First-principles data

With vdW-DF2, we obtain for rock-salt YSe in Fm-3m a density of states at the Fermi level of 0.608 states/eV per atom and a mean Fermi velocity of 7.196 10⁵ m/s.
With PBEsol, we obtain for Au$_2$AgInSn$_4$ in Pmn2$_1$, orthorhombic (under 0.5 GPa pressure) a density of states within about 0.4 eV of the Fermi level of 0.413 states/eV per atom.
Calculations on NaLiClBr in R3m, rhombohedral with LDA yield a volume of 19.7 Å³/atom.
Calculations on Cs$_2$SnPbBr$_3$Cl$_3$ in Pmmm, orthorhombic with r2SCAN yield a mean electron effective mass of 0.17 m_e.
When Te (P3121) is measured, the volume is 33.94 Å³/atom (diffraction). Calculations on Te in Pm$\bar{3}$m, cubic with MS2 yield a volume of 30.8 Å³/atom.
With PET-OMat-S (machine-learned potential), we obtain for GaAlP$_2$ in P$\bar{4}$m2, tetragonal a volume of 20.9 Å³/atom.
With r2SCAN+D3(BJ), we obtain for WTiSe2Te2 in P3m1 a density of states within about 0.2 eV of the Fermi level of 0.211 states/eV per atom.
Calculations on HfReS2Se2 in P-6m2 (+2.4% biaxial strain in the (0001) plane) with PBE yield a density of states within about 0.2 eV of the Fermi level of 0.365 states/eV per atom.
With PBEsol, we obtain for a two-dimensional (2D) nanosheet of ZrTiTe$_4$ (biaxial strain ε$_∥$ = -1.2%) (remark: without LO-TO splitting) a highest zone-center phonon frequency of 250 cm-1.
With r2SCAN, we obtain for LaNiSnH$_2$ in P6$_3$/mmc, hexagonal (+1.5% uniaxial strain parallel to [0001]) a volume of 15.0 Å³/atom.
Experimentally, Na2NiO2 (Cmc21) has a volume of 11.84 Å³/atom (diffraction). With AM05, we obtain for Na$_2$NiO$_2$ in I4/mmm, tetragonal a volume of 19.0 Å³/atom.
Calculations on Au$_3$Cu$_3$Sn$_2$ in P$\bar{6}$m2, hexagonal ((0001)-plane biaxial strain: +2%) with r2SCAN yield a strain normal to the (0001) plane of -2.170 %.
Calculations on InGaPAs in I2$_1$2$_1$2$_1$, orthorhombic (uniaxially strained by -1.5% along [010], zero transverse strain) with PBEsol yield a calculated smallest direct gap of 0.415 eV.
Calculations on Al6N3PAs2 in Cm with PET-OMAD-S (machine-learned potential) (remark: without LO-TO splitting) yield a highest zone-center phonon frequency of 660 cm-1.
When HfCo (Pm-3m) is measured, the volume is 15.84 Å³/atom (diffraction). With PBE, we obtain for B2 HfCo in Pm-3m (remark: not the ground state) a volume of 15.8 Å³/atom.
With PET-MAD-S 1.6 (machine-learned potential), we obtain for SrWO$_4$ in I4$_1$/amd, tetragonal a shear modulus (Hill average) of 23.70 GPa, a Young's modulus (Hill average) of 63.66 GPa, an elastic constant C11 of 128.3 GPa, an elastic constant C12 of 27.69 GPa, an elastic constant C13 of 37.80 GPa and an elastic constant C33 of 148.9 GPa.